Calculated properties

compound  symmetry  case  theory  calculated band gap [eV]  experiment
BaKBiTe3  P21/m  on the lattice of BaAgBiTe3  HSE06 hybrid DFT  0.94  -
Co4AgRu5  P4/mmm  +1% uniaxial strain along [100]  r2SCAN meta-GGA  0.00  -
Ag$_8$In$_3$Sb  R3m, No. 160  -  HSE06 hybrid DFT  0.00  -
WPb$_3$S$_4$Se$_4$  R3m, No. 160  on the lattice of WSn3S4Se4  r2SCAN meta-GGA  0.00  -
Bi$_2$InS$_4$I  C2/m, No. 12  +3% biaxial strain in the (001) plane  r2SCAN meta-GGA  1.57  -
Fe2Cr3Se8  R3m  -  optB88-vdW  0.00  -
La2STeH2  P-3m1  +3% uniaxial strain along [1-100], other dimensions held  DD-RSH-CAM  2.58  -
RaBi$_2$O$_6$  P$\bar{3}$1m, No. 162  -  SCAN  1.64  -
NbMn$_2$Ga  Fm$\bar{3}$m, No. 225  no spin  HSE12  0.00  -
FeNi$_2$B  Pnma, No. 62  +0.5% biaxial strain in the (001) plane  DFT (PBEsol)  0.00  -
Na$_2$Hg$_2$GeSn  P$\bar{6}$m2, No. 187  -  AM05  0.00  -
silver arsenate (Ag$_3$AsO$_4$)  R3c, No. 161  +0.5% uniaxial strain along [11-20]  CAM-B3LYP  4.49  Ag3AsO4 (P-43n): optical gap = 1.55 eV (from a Tauc plot for direct transitions, at an unstated temperature, by diffuse reflectance, on a powder)
TiVNbN$_3$  P3m1, No. 156  on the lattice of TiVCrN3  WC  0.00  -
SiSeO  P3$_1$, No. 144  -  DFT (PBEsol)  2.45  -
BGa$_2$Sb$_3$As$_6$  P3m1, No. 156  -  HSE06+D3(BJ)  0.00  -
AgAu4PdSn2  Pmm2  -  r2SCAN meta-GGA  0.00  -
VTi5Al2  R-3m  -  HISS  0.00  -
lithium aluminate (LiAlO$_2$)  P6$_3$/mmc, No. 194  at 12 GPa  M05-2X  9.06  -
C20H10N2  P-1  -  GW (G₀W₀@HSE06)  2.65  -
Sr$_2$CuO$_2$I  R$\bar{3}$m, No. 166  -2.4% biaxial strain in the (0001) plane, other dimensions held  HSE06 hybrid DFT  4.16  -
YScNb$_3$C$_4$  Cm, No. 8  -  HSE06 hybrid DFT  0.00  -
Gd$_2$Ni$_8$SnGe  Immm, No. 71  -  HSE06 hybrid DFT  0.00  -
Sn$_2$TiTe$_2$Se$_4$  C2/m, No. 12  -  HSE06 hybrid DFT  0.00  -
Pd$_6$Ni$_2$AuSn$_3$  C2/m, No. 12  -  BLYP  0.00  -